Calculated properties

formula  symmetry  system  method  result  experiment
CdBiS2Cl  C2/m  I substituting for Cl, 1 in 6  HSE  lattice constant a 13.06 Å; lattice constant b 3.992 Å; lattice constant c 9.672 Å; mean distance from the doped site to its 2 nearest neighbours 2.972 Å; change in volume per atom 2.485 %  -
TiCoNi2Si2(100) surface  P2_1/m  11.4 Å thick film  r²SCAN  mean distance to the nearest neighbour 2.288 Å; distance between the film's outermost nuclei 10.10 Å; shortest distance between two atoms 2.191 Å  -
Cu6Zn6In  C2/m  neutral Cu vacancy (site 2 of 2), 26-atom cell  r²SCAN  mean outward shift of the defect site's first shell of neighbours -0.059 Å; largest shift of a host atom 0.108 Å  -
SnO2  P6322  -  r²SCAN  formation energy -1.40 eV/atom  SnO2 (tetragonal, P42/mnm): formation enthalpy = -580.7 kJ/mol (298 K)
InAlPSb  Cm  -  PET-OMAD-S (machine-learned potential)  shear modulus (Hill average) 24.44 GPa; Young's modulus (Hill average) 64.15 GPa; highest zone-centre vibration of the computed cell 365.4 cm⁻¹; Poisson's ratio (Hill average) 0.312; Vickers hardness (empirical estimate) 3.691 GPa; longitudinal speed of sound in a polycrystal 4.431 km/s  -
Ti3Zn2Ga  P4/mmm  -  HISS+SOC  density of states within about 0.2 eV of the Fermi level 0.622 states/eV per atom  -
CdHgTe2(001) surface  Pnma  18.0 Å thick film  GGA-PBEsol  surface energy 0.05 J/m2  -
MgBi2O6  P42/mnm  Fe substituting for Bi, 1 in 8  PBE0-1/3  calculated widest gap near the Fermi level 2.234 eV; calculated gap between filled and empty levels 2.234 eV; net spin moment of the cell 3 μB; largest spin moment on one atom 3.069 μB  MgBi2O6 (P42/mnm): optical gap = 1.8 eV (at an unstated temperature, on a degenerate n-type polycrystal)
Cd8S7Se  Pmm2  -  CAM-B3LYP  calculated widest gap near the Fermi level 4.492 eV; calculated gap between filled and empty levels 4.492 eV  -
BaSrBiF2(100) surface  I4mm  6.2 Å thick film  SevenNet-0 (machine-learned potential)  surface energy 0.31 J/m2  -
SrScP  P4/nmm  (100) surface, 16.6 Å film  HSE03  density of states within about 0.2 eV of the Fermi level 0.642 states/eV per atom  -
FeCoPt2  Cm  neutral Pt monovacancy (next to 4 Co, 3 Fe and 5 Pt), 36-atom cell, chemical potentials of the pure elements  MACE-MPA-0 (machine-learned potential)  formation energy 1.92 eV  -
BaZn3P3  Pm-3n  neutral P on the Zn site, 28-site supercell  vdW-DF  density of states within about 0.4 eV of the Fermi level 0.125 states/eV per atom  -
Sc2Ag2HfZrS8  C2/m  -  GGA-PBEsol  calculated band gap 0.38 eV  -
KInSe(001) surface  Cmcm  13.0 Å thick film  r²SCAN  ionization energy 3.55 eV  -
CoSn  Pm-3m  -  WC  density of states within about 0.4 eV of the Fermi level 0.766 states/eV per atom; spin polarisation near the Fermi level -42.60 %; largest spin moment on one atom 0.613 μB; magnetocrystalline anisotropy (positive for an easy axis) 0.000 meV/atom; magnetocrystalline anisotropy per volume (positive for an easy axis) 0.000 MJ/m³; orbital moment of the most magnetic element 0.048 μB  -